Computed values

C20H12N4S4 (C2/c) was studied in LDA, where its calculated band gap equals 1.21 eV.
Within PET-OMAD-S (machine-learned potential), the niobium molybdenum gallium germanide Nb$_{3}$Mo$_{3}$GaGe (#146) (on the lattice of Nb3Mo3SnGe) is found to have a bulk modulus of 160 GPa.
Au3Ag4 (Immm) (+2.25% uniaxial strain along [100], other dimensions held) was studied in r2SCAN, where its calculated band gap equals 0.00 eV.
Within PET-OMat-S (machine-learned potential), the gadolinium carbide GdC$_{2}$ (#15) is found to have a bulk modulus of 88 GPa.
Within PBEsol, the Ca-Ir-Ga-Sn compound CaIrGaSn (#36) (at 1.5 GPa) is found to have a calculated band gap of 0.00 eV.
Within rSCAN, the yttrium bismuth oxide YBiO$_{3}$ (#164) is found to have a calculated smallest direct gap of 2.729 eV. Experimentally, YBiO3 (defective fluorite-type cubic, Fm-3m) has a smallest direct gap of 3.6 eV (film, spectroscopic ellipsometry and optical transmission).
Within MACE-MPA-0 (machine-learned potential), Fe2CuPdTe8 (C2/m) is found to have a bulk modulus of 35 GPa.
Within PBEsol, La2TaNbO8 (C2) (-1.6% biaxial strain in the (100) plane) is found to have a volume of 13.3 Å³ per atom.
the U-Au compound UAu$_{2}$ (#191) was studied in r2SCAN (remark: not the ground state; doubtful: it relaxed to a cell whose proportions differ from the given one's by over 8%), where its volume equals 21.1 Å³ per atom. Measurements on it find a volume of 20.31 Å³/atom (diffraction).
Within MS-PBEl, SrCu3Al2 (P6/mmm) is found to have a formation energy of -0.20 eV per atom.
Within PBEsol, AgCO3 (R-3c) is found to have a formation energy of -0.89 eV per atom.
Within r2SCAN, the Mg-Pd-In compound Mg$_{4}$Pd$_{3}$In (#123) (+2.4% uniaxial strain along [001]) is found to have a volume of 17.1 Å³ per atom.